Crystal	Space group	Case	Method	Remark	Result	lab value
trigonal TiMoN2	P-3m1	on the lattice of HfMoN2	r2SCAN	-	computed bandgap energy 0.00 eV	-
trigonal Cu2GaAlO4	P-3m1	+2% biaxial strain in the (0001) plane	PBE	-	lattice parameter a 3.007 Å; cell parameter along the c axis 11.39 Å; density 5.354 g/cm^3; mean nearest-neighbour distance 1.901 Å; shortest Cu–neighbor distance in the first coordination shell 1.869 Å; distance from copper to the furthest atom in its first coordination sphere 1.873 Å	-
rhombohedral ordered InSe0.5S0.5	R3m	-	PET-OMAD-S+D3(BJ) (machine-learned potential)	-	bulk elastic modulus 36 GPa	-
tetragonal KNaMg2As2	P4mm	+3% biaxial strain in the (100) plane	LDA	-	electron effective mass 0.10 m_0	-
rhombohedral V2CSi	R-3m	-	PET-OMAD-S (machine-learned potential)	-	stiffness matrix element C11 275.1 GPa; stiffness matrix element C12 141.3 GPa; stiffness matrix element C13 142.1 GPa; stiffness matrix element C33 389.8 GPa; stiffness matrix element C44 -5.39 GPa	-
monoclinic ordered Ge0.5Si0.5O2	Pc	+1.5% uniaxial strain along [010], other dimensions held	PBE	-	computed bandgap energy 4.16 eV	-
orthorhombic RuCoIrPtSi8	Pmm2	+1.2% biaxial strain in the (001) plane	PBE	-	average volume per atom 15.0 Å3/atom	-
Ti2I3Br3	Pm	on the lattice of Zr2I3Br3	LDA	-	electronic density of states near the Fermi level (within about 0.2 eV) 0.854 states/eV per atom; spin polarisation in the vicinity of the Fermi level 73.36 %; largest local magnetic moment (spin contribution) 0.228 Bohr magnetons	-
rhombohedral ScZnAlO4	R3m	+2% biaxial strain in the (0001) plane, other dimensions held	rigid-ion Morse (force field)	-	ΔE vs. the undeformed cell 11.36 meV atom⁻¹; half-trace of the in-plane stress tensor (compression negative) 8.093 GPa	-
YLuCl6	-	sheet, +3% biaxial strain in its plane	HSE06@PBE	-	conduction band minimum below the vacuum level 2.43 eV	-
trigonal PbGe2C	P3m1	at 0.5 GPa	rev-vdW-DF2	-	average volume per atom 19.5 Å3/atom	-
rhombohedral Li2V3NbO8	R-3m	-	revPBE	-	net spin moment 0.41 μB/atom	-
cubic perovskite lanthanum aluminate	-	+1.5% uniaxial strain along [111]	PET-OMAD-S (machine-learned potential)	-	average volume per atom 11.0 Å3/atom	unstrained LaAlO3 (Pm-3m): volume 11.11 Å³/atom (diffraction)
orthorhombic Ag2NiSi2O6	Fdd2	-	r2SCAN	-	net spin moment 0.18 μB/atom	-
cotunnite-type SnCl2	Pnma	+3% biaxial strain in the (100) plane	vdW-DF	-	average volume per atom 30.1 Å3/atom	unstrained SnCl2 (Pnma): volume 26.49 Å³/atom (diffraction)
cubic ordered NaBr0.75Cl0.25	Pm-3m	-	LDA (VWN)	-	electron effective mass 0.32 m_0	-
MoS2 (molybdenum disulfide)	-	two-dimensional crystal, -1% uniaxial strain along a shortest lattice vector	LDA	-	conduction band minimum below the vacuum level 4.52 eV	-
wurtzite gallium antimonide	P63mc	-	PBE	-	stiffness matrix element C44 23.11 GPa; Poisson's ratio (Voigt–Reuss–Hill average) 0.243; estimated Vickers hardness (empirical correlation) 4.252 GPa; polycrystalline P-wave velocity 3.956 km/s; transverse acoustic velocity v_T in polycrystalline form 2.304 km/s; Θ_D (elastic) 245.0 K	GaSb (F-43m): longitudinal speed of sound 4.26 km/s (298 K), transverse speed of sound 2.52 km/s, Debye temperature 265 K (bulk value); GaSb (sphalerite, F-43m): Poisson's ratio 0.3; GaSb (zincblende, F-43m): hardness 450 kgf/mm²
CaCo2O4	Fd-3m	-	r2SCAN	-	total energy with respect to the Pnma structure 94.41 meV atom⁻¹	-
In3AlP3Bi	Amm2	-	PET-OMat-S (machine-learned potential)	doubtful: it relaxed to a cell whose proportions differ from the given one's by over 8%	formation enthalpy -0.02 eV atom⁻¹	-
monoclinic IrPtGeSi	Pm	+1.2% biaxial strain in the (001) plane	PBE	-	electronic density of states near the Fermi level (within about 0.2 eV) 0.156 states/eV per atom; ΔE vs. the undeformed cell 4.116 meV atom⁻¹; half-trace of the in-plane stress tensor (compression negative) 3.507 GPa	-
trigonal LaScO3 (lanthanum scandate)	P3m1	-	PBEsol	without LO-TO splitting	highest phonon wavenumber at q = 0 (without LO–TO splitting) 576 cm^-1	-
tetragonal ordered Sn0.5Si0.5O2	P-421m	-	SevenNet-l3i5 (machine-learned potential)	-	stiffness matrix element C44 117.5 GPa; Poisson's ratio (Voigt–Reuss–Hill average) 0.257; polycrystalline P-wave velocity 8.059 km/s; transverse acoustic velocity v_T in polycrystalline form 4.610 km/s; Θ_D (elastic) 703.7 K	-
tetragonal GaSc2AlN4	I4/mmm	at 6 GPa	SevenNet-0 (machine-learned potential)	-	average volume per atom 10.2 Å3/atom	-